With HSE06, we obtain for Heusler ZrPd2Al (space group Fm-3m) a ΔH_f of -0.96 eV per atom.

Calculations on W2SeO5 (space group I4/mmm) with HSE06 yield a speed of sound (shear waves, polycrystal) of 3.851 km s⁻¹ and a Θ_D (elastic) of 513.2 K.

Calculations on KScTe2 (space group P63/mmc) with BEEF-vdW yield an effective mass of electrons of 0.75 m_e.

Calculations on ordered CdSn0.5Ge0.5P2 (space group I-4) with r2SCAN yield a lowest optical-branch frequency at the BZ center (negative for an imaginary mode) of 61.93 1/cm, a directionally averaged lattice thermal conductivity κ_L at 300 K of 14.13 W m-1 K-1, a κ_L perpendicular to c at 300 K of 14.17 W m-1 K-1, a c-axis lattice thermal conductivity at 300 K of 14.04 W m-1 K-1 and a mean phonon thermal conductivity κ_ph at 300 K, excluding phonon-isotope scattering of 14.82 W m-1 K-1.

With SevenNet-l3i5 (machine-learned potential), we obtain for W2Co3Cu (space group R-3m) (remark: without LO-TO splitting) a highest phonon wavenumber at q = 0 (without LO–TO splitting) of 392 1/cm.

Calculations on Co2AlSi (space group Fm-3m) (ε_biax = -0.8% in the (110) plane) with HSE06 yield a lowest optical-branch frequency at the BZ center (negative for an imaginary mode) of 258.0 1/cm.

Calculations on LiIrTe2 (space group P-3m1) (shear strain of +4.5% between the [11-20] and [1-100] directions) with LDA yield a strain energy of 6.486 meV per atom and a shear stress component of 2.174 GPa.

With MACE-MPA-0 (machine-learned potential), we obtain for Pt4AgTi3Cu2 (space group Pmmm) a Θ_D (elastic) of 263.5 K.

Calculations on ordered Ga0.75Al0.25Sb (space group Amm2) (+2.4% [001] uniaxial strain) with HSE06 yield an average volume per atom of 29.3 Å3/atom.

With MS1, we obtain for ordered Mg0.4Cd0.6S0.8Se0.2 (space group Imm2) (remark: doubtful) a directional harmonic mean hole mass ⟨1/m_h*⟩⁻¹ of 0.555 m_e.

With HSE12s, we obtain for GaSi5 (space group P-6m2) (in the unit cell of GaAl5) a theoretical band-gap energy of 0.00 eV.

Calculations on Sn11C (space group P3m1) with r2SCAN (remark: without LO-TO splitting) yield a highest phonon wavenumber at q = 0 (without LO–TO splitting) of 514 1/cm.

Calculations on Au3In (space group Pm-3m) with PET-OMat-S (machine-learned potential) (remark: without LO-TO splitting) yield a highest phonon wavenumber at q = 0 (without LO–TO splitting) of 122 1/cm.

When unstrained Fe3Ge (P63/mmc) is measured, the volume is 12.21 Å³/atom (diffraction). Calculations on L12 Fe3Ge (ε_biax = -0.8% in the (001) plane) with SevenNet-l3i5 (machine-learned potential) yield an average volume per atom of 12.2 Å3/atom.

Calculations on Be4IrIn (space group F-43m) (in the unit cell of Be4IrAl) with HSE06 yield a theoretical band-gap energy of 0.59 eV.

In the lab, BCl3 (P63/m) at ambient pressure shows a volume of 26.21 Å³/atom (diffraction). Calculations on BCl3 (space group P63/m) (under 2 GPa) with HSE06+D3 yield an average volume per atom of 23.0 Å3/atom.